compound, space group, system, measured, functional, remark, result
TiLi2Al, Fm-3m, -, -, PBE+SOC, -, density of states within about 0.2 eV of the Fermi energy 0.573 states/eV per atom; ⟨vF⟩ 3.368 10⁵ m/s
InGa2As2Sb, Imm2, +1% biaxial strain in the (001) plane, -, LDA, -, cell volume per atom 26.0 Å^3/atom
Mg2CdZnO4, Pm, +2.25% shear strain between [001] and [010], -, r2SCAN, -, mean nearest-neighbour distance 1.993 Å; smallest first-neighbour distance of zinc 1.941 Å; first-shell Zn bond distance (max.) 1.992 Å
NiAs-type SnCu, -, -1.5% strain applied along the [0001] axis, -, PBEsol, doubtful, energy difference ΔE with respect to the unstrained lattice 1.641 meV atom⁻¹
trigonal TiSn2Se6, P-3m1, -, -, PET-OMat-S (machine-learned potential), doubtful: it includes the strain energy of another functional's geometry, enthalpy of formation -0.55 eV per atom
W2MoReS8, P3m1, -, -, r²SCAN+rVV10, -, density of states within about 0.4 eV of the Fermi energy 0.275 states/eV per atom
monoclinic Sc4N3F3, C2, -, -, LDA, -, computed lowest direct band-gap energy E_dir 2.026 eV
monoclinic GeSn2N4, P2_1/m, +1% strain applied along the [001] axis, -, PBEsol, -, cell volume per atom 15.2 Å^3/atom
TaTi2PdSi4, Pmmm, at 20 GPa, -, PBEsol, -, a 3.606 Å; unit-cell parameter b 4.057 Å; cell parameter along the c axis 7.101 Å; density 7.920 g/cc; mean nearest-neighbour distance 2.511 Å; smallest first-neighbour distance of silicon 2.488 Å
rhombohedral ordered PbTe0.75Se0.25, R3m, -, -, r2SCAN, -, Hill-averaged shear modulus GH 20.74 GPa; polycrystalline Young's modulus (Hill) 52.09 GPa; single-crystal elastic constant C11 65.77 GPa; single-crystal elastic constant C12 18.78 GPa; single-crystal elastic constant C13 26.60 GPa
wurtzite boron arsenide, P6_3mc, +1% isotropic strain within the (0001) plane, -, CHGNet 0.3.0 (machine-learned potential), -, energy difference ΔE with respect to the unstrained lattice 1.682 meV atom⁻¹; average of the two in-plane principal stresses (tension taken as positive) 1.602 GPa
Ta2ZnSn, Pmmm, -, -, LDA, -, density of states within about 0.2 eV of the Fermi energy 0.550 states/eV per atom
InGa2PSb2, Imm2, +0.8% uniaxial strain along [100], -, SevenNet-0 (machine-learned potential), -, energy difference ΔE with respect to the unstrained lattice 0.274 meV atom⁻¹; uniaxial stress (tension positive) 0.376 GPa
rock-salt CaO, Fm-3m, -, "band gap = 6.9 eV (direct, optical)", LDA, -, computed band gap Eg 3.47 eV
cubic K2YCuI6, Fm-3m, -, -, PBE, -, enthalpy of formation -1.23 eV per atom
monoclinic BaSnN2C2S2Cl2, Pm, -, -, HSE06@PBE, -, computed band gap Eg 3.39 eV
monoclinic ScInGa2O6, Cm, -, -, PBEsol, -, enthalpy of formation -2.20 eV per atom
CuAlCr4S8, F-43m, -1% uniaxial strain along [111], -, PBE, -, cell volume per atom 17.6 Å^3/atom
orthorhombic ordered Sn0.5Si0.5O2, Cmmm, -, -, PBEsol, -, first-shell Si bond distance (max.) 1.866 Å
cubic ordered TlMg0.5Zn0.5H3, Fm-3m, -, -, PET-OMat-S (machine-learned potential), -, bulk modulus 44 GPa
GeSi2C2, R3m, at 4.5 GPa, -, GFN1-xTB (tight binding), -, density of states within about 0.2 eV of the Fermi energy 0.216 states/eV per atom
calcite-type indium borate, -, -, -, HSE06@PBE, -, computed lowest direct band-gap energy E_dir 5.136 eV
α-ThSi2-type lanthanum disilicide, -, -, "band gap = 0 eV (a metal, no gap)", r2SCAN, -, computed band gap Eg 0.00 eV
rhombohedral NiCoO2, R-3m, -, -, LAK, doubtful, density of states within about 0.2 eV of the Fermi energy 0.194 states/eV per atom; ⟨vF⟩ 4.276 10⁵ m/s